MnAl(AsO4)2 (C2, No. 5) | HSE06 | total magnetic moment per atom 0.3 Bohr magnetons per atom
SrCoO2 (I-42d, No. 122) | r2SCAN+U | largest local moment 2.47 μB | μ_0M 0.00 T | energy advantage of parallel spin alignment over the best alternative arrangement -13 meV per magnetic atom
Ni3TiO5 (P2_1/c, No. 14) | r2SCAN+U | volume per atom 10 Å3/atom
Mo3CrRh11Pt (Amm2, No. 38) | r2SCAN | shear modulus μ 127 GPa | Young's modulus 330 GPa
Zn2WO5 (P-1) | r2SCAN | volume per atom 12 Å3/atom
BaTi5GaN2 (P4/mmm, No. 123) | r2SCAN | D_calc 4.77 g/cm3 | E_compound − E_competing phases 319 meV atom⁻¹ | atomisation energy per atom 5.03 eV/atom | Fermi-level density of states 0.74 per eV per atom
MgNi4S5 (P6_3/mmc, No. 194) | r2SCAN+rVV10 | total magnetic moment per atom 0.0 Bohr magnetons per atom
LiLa3TiO7 (P2_1, No. 4) | HSE06 | theoretical min. direct gap 5.03 eV | theoretical energy gap including spin-orbit interaction 4.99 eV
Ba2NiRuTe6 (P-1, No. 2) | r2SCAN | total magnetic moment per atom 0.0 Bohr magnetons per atom
BaLa2Ga2As4 (C2/c, No. 15) | r2SCAN | total magnetic moment per atom 0.0 Bohr magnetons per atom
In3Te4I (C2, No. 5), light: sun, lifetime: 1, gap: G0W0, bands: semilocal | AMSET (on r2SCAN's bands) | μ_n in the cell 116.7 cm²/(V s) | hole mobility μ_p in the solar cell 31.6 cm²/(V s)
Cd2SnGeP4 (I-4, No. 82) | HSE06 | theoretical energy band gap 1.4 eV
MgTa2O6 (C2/m, No. 12), without spin polarization | r2SCAN | volume per atom 14 Å3/atom [lab value: MgTa2O6 (P42/mnm): volume = 11.38 Å³/atom (diffraction)]
MnGeO4 (Pmmm, No. 47) | HSE06 | theoretical min. direct gap 2.30 eV
BaCaZr2O6 (R3, No. 146) | r2SCAN | volume per atom 14 Å3/atom
TiPd3Si3 (Pnma) | r2SCAN | total magnetic moment per atom 0.0 Bohr magnetons per atom
CuGa3O5 (P2_1/m, No. 11) | r2SCAN | volume per atom 11 Å3/atom
ThFeCH (P42/mmc) | r2SCAN | total magnetic moment per atom 0.0 Bohr magnetons per atom
Ta3Be12C10 (Pmm2, No. 25) | r2SCAN | total magnetic moment per atom 0.0 Bohr magnetons per atom
cubic pyrochlore Ca2Os2O7 | r2SCAN | largest local moment 1.09 μB | μ_0M 0.00 T | energy advantage of parallel spin alignment over the best alternative arrangement -222 meV per magnetic atom
CoCu7 (Fm-3m, No. 225) | r2SCAN | E_form 0.1 eV/atom
ZrSi2N4 (I-4, No. 82) | r2SCAN | K_0 137 GPa
MgVMo3N6(0001) surface (P-6c2, No. 188) | PBEsol | surface energy σ 2.1 J/m^2
Mn2GeVTe2 (Cmcm), (100) surface | r2SCAN+rVV10 | work function φ 4.5 eV